With HSE12, we obtain for ordered Cd0.25Hg0.75S (#160) (0.5 GPa) a V/N of 25 A^3/atom.
With DFT (PBEsol), we obtain for InGa4P2Sb3 (R3m) (at 1 GPa) a V/N of 26 A^3/atom.
Calculations on H2 N1 Na1 (#5) with DFT (PBEsol) yield a V/N of 10 A^3/atom. Measurements on H2 N1 Na1 (Fddd) find a volume of 11.79 Å³/atom (diffraction).
With DFT (PBEsol), we obtain for rhombohedral KNbO3 (-2% (11-20) biaxial strain) a V/N of 13 A^3/atom. In experiments on unstrained KNbO3 (P4mm), the volume is 12.98 Å³/atom (diffraction).
Calculations on Cu1 In1 Sn1 Te4 (#82) with MACE-MPA-0 (machine-learned potential) yield a V/N of 34 A^3/atom.
With DFT (LDA), we obtain for Br2 Ca1 Zn1 (#166) (remark: doubtful: it relaxed to a cell whose proportions differ from the given one's by over 8%) a V/N of 31 A^3/atom.
Calculations on Cl2 Fe2 O1 S2 Sr2 (#139) (uniaxial strain ∥ [001]: +1%) with DFT (PBEsol) yield a V/N of 19 A^3/atom.
Calculations on Pb1 S4 Sn1 (#156) (superlattice with 2/2 periodicity) with rev-vdW-DF2 yield a V/N of 24 A^3/atom.
Calculations on Mo1 Nb2 Ta1 W2 (#65) with GAM yield a V/N of 17 A^3/atom.
Calculations on CaYSe2 (P4/mmm) with DFT (r2SCAN) yield a V/N of 25 A^3/atom.
With rev-vdW-DF2, we obtain for In1 K1 S2 (#119) a V/N of 26 A^3/atom. As measured, In1 K1 S2 (C2/c) has a volume of 27.91 Å³/atom (diffraction).
With AM05, we obtain for P2 Sc1 (#191) a V/N of 16 A^3/atom.
With AM05, we obtain for ordered Mg0.5Cd0.5S0.75Te0.25 (#160) a V/N of 27 A^3/atom.
Calculations on As1 Ir1 La1 (#109) (-1% (100) biaxial strain) with DFT (r2SCAN) yield a V/N of 22 A^3/atom.
Calculations on ordered Zr0.5Ti0.5S2 (#2) with DFT (PBEsol) yield a V/N of 18 A^3/atom.
Calculations on Au3 Sn1 (#59) with PET-OMAD-S (machine-learned potential) yield a V/N of 18 A^3/atom.
Calculations on CuZr2 (C2/m) (at 5 GPa) with hybrid DFT (HSE06) yield a V/N of 19 A^3/atom. As measured, CuZr2 (I4/mmm) at ambient pressure has a volume of 19.33 Å³/atom (diffraction).
Calculations on zinc-blende CdS (#216) (uniaxial strain ∥ [001]: +0.5%) with PET-OMat-S (machine-learned potential) yield a V/N of 26 A^3/atom. Experimentally, unstrained CdS (F-43m) has a volume of 24.81 Å³/atom (diffraction).
With N12, we obtain for Ca1 Si1 Zn1 (#109) a V/N of 20 A^3/atom.
Calculations on C1 N2 Zr4 (#119) with rev-vdW-DF2 yield a V/N of 14 A^3/atom.
Calculations on Co2 La1 Pb2 Zr1 (#164) with hybrid DFT (HSE06) yield a V/N of 22 A^3/atom.
Calculations on Al2 Co1 Cu1 Ni1 (#156) with DFT (PBEsol) yield a V/N of 13 A^3/atom.
With DFT (r2SCAN), we obtain for Cd1 F6 Rb2 (#225) a V/N of 18 A^3/atom.
Calculations on ordered SnGe1.5Si0.5N4 (#160) with DFT (PBEsol) yield a V/N of 11 A^3/atom.